At the DFT-r2SCAN level, HgPbO₂ [R-3m, rhombohedral] shows a formation energy of -0.75 eV atom⁻¹.
According to DFT-PBE, La5Pb3 [P63/mcm] (no spin) has a formation energy of -0.56 eV atom⁻¹. Experiment gives La5Pb3 (P63/mcm) a formation enthalpy of -577 kJ/mol (300 K, direct isoperibol calorimetry).
According to DFT-PBE, Cd₂Ag₂Ba [I4/mmm, tetragonal] has a formation energy of -0.24 eV atom⁻¹.
At the DFT-r2SCAN level, CsBSe3 [P21/c] shows a formation energy of -0.70 eV atom⁻¹.
At the DFT-r2SCAN level, NiMnP [P-62m, hexagonal] shows a formation energy of -0.64 eV atom⁻¹.
According to HSE06+D3, Hg₃S₂I₂ [I2₁3, cubic] has a formation energy of -0.30 eV atom⁻¹.
At the DFT-r2SCAN level, Ni₄Zr₃As₄ [I-42m, tetragonal] shows a formation energy of -0.82 eV atom⁻¹.
At the DFT-PBE level, CeNiBN [P4/nmm] shows a formation energy of -1.01 eV atom⁻¹.
According to DFT-r2SCAN, Ga₄Ni₃ [P4/mmm, tetragonal] has a formation energy of -0.35 eV atom⁻¹.
At the DFT-r2SCAN level, Ni₁₀LaCa [Immm, orthorhombic] shows a formation energy of -0.16 eV atom⁻¹.
According to DFT-r2SCAN, Au₃Cu₄ [R-3m, rhombohedral] has a formation energy of 0.10 eV atom⁻¹.
At the r2SCAN+U level, Rh₂FeBO₆ [Pnma, orthorhombic] shows a formation energy of -1.56 eV atom⁻¹.
At the DFT-PBE level, Ni₂NdSi₂ [I4/mmm, tetragonal] shows a formation energy of -0.81 eV atom⁻¹.
At the DFT-PBE level, B2 PdAl [Pm-3m] shows a formation energy of -0.86 eV atom⁻¹. In experiments on PdAl (phase not stated), the formation enthalpy is -185 kJ/mol.
According to DFT-r2SCAN, lithium cyanate (LiOCN) [R3m, rhombohedral] has a formation energy of -1.07 eV atom⁻¹.
According to DFT-r2SCAN, Tl₂PtBa₅ [Fmmm, orthorhombic] has a formation energy of -0.52 eV atom⁻¹.